Simulation summary

compound & symmetry & case & theory & remark & m$_h$* (harmonic average over directions) [m0] & measured \\
\hline
CaIn$_2$Si$_2$O$_8$ & P$\bar{3}$c1, trigonal & - & DFT (PBE) & doubtful & 3.468 & - \\
ordered GaP$_{0.5}$As$_{0.5}$ & P3m1, trigonal & on the lattice of Al2PAs & GLLB-SC & - & 0.197 & - \\
YAl3N4 & Pm-3m & - & r2SCAN meta-GGA & - & 0.437 & - \\
K$_3$LaBr$_6$ (potassium lanthanum bromide) & Fm$\bar{3}$m, cubic & - & vdW-DF-cx & doubtful & 1.905 & - \\
In$_6$P$_5$N & P31m, trigonal & - & r2SCAN meta-GGA & - & 0.152 & - \\
CdSnMgO$_3$ (cadmium tin magnesium oxide) & P4mm, tetragonal & - & PBE+D3(BJ) & - & 0.674 & - \\
Bi$_2$O$_2$Se & I4/mmm, tetragonal & - & DFT-LDA & doubtful: the gap is so narrow that the bands may be inverted & 0.477 & hole mass 2.41 m_e (single crystal, longitudinal, ARPES) \\
In$_4$Al$_2$P$_5$Sb & Pm, monoclinic & - & PBE+D3(BJ) & doubtful: the gap is so narrow that the bands may be inverted & 0.165 & - \\